Calculated properties

Formula & Space group & System & Method & Remark & Calculated E$_{g}$ [eV] & observed \\
\hline
In4GaAs5 & I-4 & - & DFT-HSE06 & - & 0.5 & In0.8Ga0.2As (alloy, zinc blende, F-43m): band gap 0.52 eV (film, 300 K, photoluminescence) \\
InAlN2 & Pmc21 & - & DFT-HSE06 & - & 2.5 & Al0.5In0.5N (alloy, wurtzite, P63mc): optical gap 2.56 eV (film, sputtered on sapphire, degenerate n-type 10^20-10^21 cm-3, Burstein-Moss shifted) \\
Mg$_{2}$GaSn & I4/mmm, tetragonal & - & SCAN+rVV10 & - & 0.0 & - \\
Sn2PbSi & C2 & on the lattice of Sn2GeSi & HISS & doubtful & 0.5 & - \\
MgCu$_{6}$In & P$\bar{6}$m2, hexagonal & - & OFR2 & - & 0.0 & - \\
Rb$_{2}$PdCl$_{3}$Br & Amm2, orthorhombic & - & TPSS & - & 1.7 & - \\
NiSn$_{2}$ & Pnnm, orthorhombic & - & DFT-r2SCAN & - & 0.0 & - \\
β-GaSe & P63/mmc & at 2 GPa & GW (G₀W₀@HSE06) & - & 2.0 & GaSe (hexagonal, P63/mmc) at ambient pressure: band gap 2.04 eV \\
SrCaAsBr & R3m, rhombohedral & - & DSH & - & 2.5 & - \\
LaK$_{2}$RbBr$_{6}$ & R3 & biaxially strained by +0.5% in the (0001) plane & DFT (LDA) & - & 4.2 & - \\
In$_{2}$Ga$_{5}$N$_{7}$ & R3m, rhombohedral & - & DFT-r2SCAN & - & 0.6 & - \\
HfTe2 & P63mc & - & LDA (VWN) & - & 0.0 & - \\
Y$_{2}$AlInO$_{6}$ & P2$_{1}$/c, monoclinic & - & DFT-HSE06 & - & 5.8 & - \\
Ni$_{2}$CuGa & P4/mmm, tetragonal & - & r2SCAN+SOC & - & 0.0 & - \\
InAlBP$_{3}$ & Pmn2$_{1}$, orthorhombic & - & DFT-PBEsol & - & 0.3 & - \\
NbP2 & P6/mmm & - & DFT-r2SCAN & - & 0.0 & - \\